GGA-PBEsol predicts that SrScSn2Si2 (Amm2) (-1% biaxial strain parallel to (001)) has a unit-cell edge length a of 6.310 angstrom, a lattice parameter b of 4.166 angstrom, a c of 10.27 angstrom, a mass per unit volume of 5.241 g/cc, a ⟨dNN⟩ of 2.865 angstrom and a shortest Sn–neighbor distance in the first coordination shell of 2.824 angstrom.
PBE+D3(BJ) predicts that ScTaSb2Cl2 (P2/m) (at 6 GPa) has a unit-cell edge length a of 6.234 angstrom, a lattice parameter b of 3.066 angstrom, a c of 6.485 angstrom, a mass per unit volume of 7.257 g/cc, a ⟨dNN⟩ of 2.599 angstrom and a shortest Cl–neighbor distance in the first coordination shell of 2.488 angstrom.
PW91 gives rutile-type manganese(II) fluoride (+3.6% biaxial strain parallel to (001)) (remark: not the ground state) a net spin moment of 1.67 μB/atom.
PET-OMat-S (machine-learned potential) gives Cd2ZnS2Se (Imm2) a ΔHf of -0.68 eV/atom.
bond-order (force field) predicts that Cd5Se2Te3 (I-4m2) (at 1 GPa) has an atomic volume of 30.6 Å³ per atom.
r²SCAN predicts that aktashite (Cu6Hg3As4S12) (uniaxial strain ∥ [0001]: +1.5%) has a hole eff. mass (directional harmonic avg.) of 0.292 m_0.
PET-OMAD-S (machine-learned potential) predicts that Rb2Sn2H5Br (P4/mmm) (at 4 GPa) has an atomic volume of 18.2 Å³ per atom.
GGA-PBE gives Co3PdSi8 (Cmmm) (at 4 GPa) a mean density of states in a window of roughly ±0.4 eV centred on EF of 0.280 states/eV per atom.
GGA-PBEsol predicts that BaAl2ZrO6 (R32) has a ΔHf of -2.99 eV/atom.
BLYP gives ordered Sc0.5In0.5N (P3m1) an average electron effective mass of 0.21 m_0.
r²SCAN gives Sn3Se2Te (P-3m1) an atomic volume of 28.9 Å³ per atom.
TPSS predicts that Ge3N4 (I-43d) (remark: doubtful: it includes the strain energy of another functional's geometry) has a ΔHf of 0.06 eV/atom. Experimentally, Ge3N4 (phase not stated) has a formation enthalpy of -65.27 kJ/mol (298 K).
GGA-PBE predicts that A15 trichromium silicide (remark: doubtful: it includes the strain energy of another functional's geometry) has a ΔHf of -0.34 eV/atom. Measurements on Cr3Si (Pm-3n) find a formation enthalpy of -138.1 kJ/mol (A15).
DFT-LDA predicts that ordered Sn0.1Si0.4Ge0.5 (I-4m2) (-3.6% biaxial strain parallel to (001)) has an atomic volume of 20.8 Å³ per atom.
GGA-PBE predicts that CdSnO3 (cadmium metastannate) (R32) (+3% biaxial strain parallel to (11-20)) has an out-of-plane strain normal to (11-20) of -3.026 %.
GGA-PBEsol gives Ta2O5 (tantala) (Cmmm) (uniaxial strain ∥ [100]: -0.8%) a hole eff. mass (directional harmonic avg.) of 2.167 m_0.
PET-OMat-S+D3(BJ) (machine-learned potential) predicts that Bi2Sb2Se3Te3 (Cm) (-2% uniaxial strain along [010]) has an atomic volume of 30.0 Å³ per atom.
rev-vdW-DF2 gives SnCdO2 (Cm) a mass per unit volume of 6.755 g/cc, a ⟨dNN⟩ of 2.188 angstrom, a unit-cell edge length a of 5.271 angstrom, a lattice parameter b of 4.755 angstrom, a c of 10.35 angstrom and a β angle of the conventional unit cell of 94.50 °.
PBE+D3(BJ) gives orthorhombic silicon disulfide (Ibam) a ΔHf of -0.74 eV/atom. As measured, it has a formation enthalpy of -250 kJ/mol (298 K, thermochemical tables).
r2SCAN+rVV10 predicts that SnBeS2 (Cm) has a hole eff. mass (directional harmonic avg.) of 0.467 m_0.
GGA-PBE gives Sr2AlBiO6 (Fm-3m) (at the lattice parameters of Sr2AlTaO6) (remark: doubtful) a static εr of 23.4.
GGA-PBE gives Sc4Mn4Si7 (Fmmm) a highest spin moment of any atom of 1.480 μB.
PET-OMAD-S (machine-learned potential) predicts that SbSe3 (P4/mmm) (remark: without LO-TO splitting) has a highest Γ-point phonon frequency of 112 cm⁻¹.
PET-MAD-S 1.6 (machine-learned potential) gives ReO3-type tungsten(VI) oxide a Voigt–Reuss–Hill shear modulus of 118.1 GPa, an E_Hill of 300.5 GPa, an elastic constant C11 of 575.4 GPa, an elastic constant C12 of 42.70 GPa and an elastic constant C44 of 63.59 GPa.